When a neutral Rb vacancy in RbLi2CaSe4 (Cm) (32-atom cell) is calculated with LDA, the average outward displacement of the defect's nearest neighbors is -0.003 angstrom and the largest displacement of a host atom is 0.042 angstrom.
When Pb substituting for Na in NaLuO2 (I41/amd) (1 in 8) is calculated with RPBE, the net spin magnetization integrated over the cell is 1 μB and the max. atomic spin moment m_s is 0.101 μB.
We ran PBEsol on Co₂Ru (100) (C2/m) (9.0 Å film) and found that its theoretical electronic band gap is 0.00 eV.
We ran MACE-MPA-0 (machine-learned potential) on Al₄B₂O (Cm) and found that its enthalpy of formation is -0.39 eV atom⁻¹.
When Ga₂Al₂SbAs₃ (Cmm2) is calculated with LDA, the direction-averaged hole mass m_h (harmonic mean) is 0.130 mₑ, the VRH shear modulus G is 40.64 GPa, the E_Hill is 101.8 GPa, the highest zone-center phonon frequency of the computed cell is 366.1 cm⁻¹, the Poisson's ratio (Voigt–Reuss–Hill average) is 0.252 and the Vickers hardness (empirical model) is 6.137 GPa.
When SnP (112̄0) (P3̄m1) (8.3 Å film) is calculated with PBE, the electron affinity χ is 4.53 eV.
When NbTa₂CN₂ (Amm2) is calculated with r2SCAN (remark: doubtful: the average over energy may be far from the value at the Fermi level itself, and can even change the other way), the DOS within ~0.4 eV of E_F is 0.224 states/eV per atom.
We ran HSE06@PBE on ZnTe (110) (12.7 Å film) and found that its theoretical E_g^dir is 2.731 eV. Experimentally, bulk ZnTe (F-43m) has a band gap of 2.26 eV (bulk).
When the Si(Tl) defect in TlBS₃ (P2₁/c) (12.5% Si) is calculated with r2SCAN, the net spin magnetization integrated over the cell is 1.001 μB and the max. atomic spin moment m_s is 0.187 μB.
We ran PBE+D3(BJ) on N substituting for O (site 1 of 3) in GeSi3O8 (C2/m) (4.17% N) and found that its net spin magnetization integrated over the cell is 1 μB and its max. atomic spin moment m_s is 0.289 μB.
When NbP (110) (I4₁md) (10.6 Å film) is calculated with PET-OMat-S (machine-learned potential), the specific surface energy is 2.14 J/m².
We ran HSE06@PBE on the (100) surface of LiBGeO4 (I-4) (6.8 Å film) and found that its theoretical electronic band gap is 5.07 eV.
We ran r2SCAN on HfNi4As2 (P42/mnm) and found that its enthalpy of formation is -0.52 eV atom⁻¹.
We ran PBE+D3(BJ) on a sheet of CdCl2 (R-3m) (2 layers) and found that its cleavage energy is 0.20 J/m².
We ran LDA on a two-dimensional (2D) nanosheet of BiNaAsBr (R3m) (1 layer) and found that its theoretical E_g^dir is 0.446 eV.
When a sheet of AlNbTe4 is calculated with r2SCAN, the E_vac − E_F is 5.00 eV.
We ran WC on Si₂CGe (112̄0) (P3m1) (8.5 Å film) and found that its specific surface energy is 0.44 J/m².
When BiY₂Sb₃O₈Br₂ (I4mm) is calculated with PBEsol, the enthalpy of formation is -2.08 eV atom⁻¹.
We ran HSE06 on GeBi₂Te₄ (R3̄m) and found that its theoretical E_g^dir is 0.875 eV. Experimentally, it has a band gap of 0.19 eV (trigonal).
When CsK3Ag2Bi2 (Pm) is calculated with PBE, the average volume per atom is 39.5 Å^3/atom.
We ran PBEsol on Cd4SeS3 (P-43m) (remark: doubtful) and found that its mean clamped-ion dielectric constant is 7.072 and its orientationally averaged refractive index in the long-wavelength limit is 2.659. As measured, CdSe0.25S0.75 (alloy, P63mc) has a refractive index of 2.32 (film, transmission).
When Ge₇C (P4̄3m) is calculated with PBE, the calculated density is 5.255 g cm⁻³, the avg. NN distance r_NN is 2.256 angstrom, the a-axis lattice constant is 5.479 angstrom, the mean C–neighbor distance (4 nearest neighbors) is 2.132 angstrom and the mean Ge–neighbor distance (4 nearest neighbors) is 2.416 angstrom.
When IrRuO₄ (P4̄2₁m) is calculated with MACE-MPA-0 (machine-learned potential), the lowest zone-centre optic mode frequency (negative when imaginary) is 144.7 cm⁻¹.
When WTi3Si2Ge2 (Pm) is calculated with r2SCAN, the DOS within ~0.4 eV of E_F is 0.540 states/eV per atom.
We ran PBE on Al₂La (I4₁/amd) and found that its DOS within ~0.4 eV of E_F is 0.604 states/eV per atom.
When SiGe (Pmma) is calculated with HSEsol, the theoretical electronic band gap is 0.89 eV. Experiment gives Si0.5Ge0.5 (alloy, amorphous) an optical gap of 1.45 eV (film, hydrogenated a-Si,Ge:H, about 50 at.% Ge, glow discharge, Tauc plot).
We ran PBE on Se substituting for Cl in K2PtCl4 (P4/mmm) (1 in 16) and found that its a-axis lattice constant is 7.159 angstrom, its cell length c is 4.212 angstrom, its average nearest-neighbor distance at the doped site is 2.356 angstrom and its relative change in volume per atom is 1.437 %.
We ran PW91 on the neutral V(Li) defect in PdCdLi₂ (Fm3̄m) (32-atom cell) and found that its DOS within ~0.4 eV of E_F is 0.316 states/eV per atom.
We ran PBEsol on a two-dimensional (2D) nanosheet of InSb₃Te₆ and found that its a-axis lattice constant is 4.232 angstrom, its lattice constant b is 7.264 angstrom and its distance between the outermost atomic planes is 7.280 angstrom.
When the Ta(Ti) defect in Ti₂ZrHfSi₈ (Cm) (1 in 4) is calculated with rev-vdW-DF2, the DOS within ~0.4 eV of E_F is 0.336 states/eV per atom.
When the neutral Sn(Ge) defect (site 1 of 2) in SnGeSiN₄ (Pm) (28-atom cell) is calculated with HSE06@PBE, the theoretical widest DOS gap near the Fermi level E_F is 2.641 eV and the theoretical E_LUMO − E_HOMO is 2.641 eV.
We ran SevenNet-0 (machine-learned potential) on the Nb(Mo) defect (site 2 of 2) in VMo₃S₈ (Imm2) (1 in 6) (remark: doubtful: it includes the strain energy of another functional's geometry) and found that its substitution energy is -0.24 eV.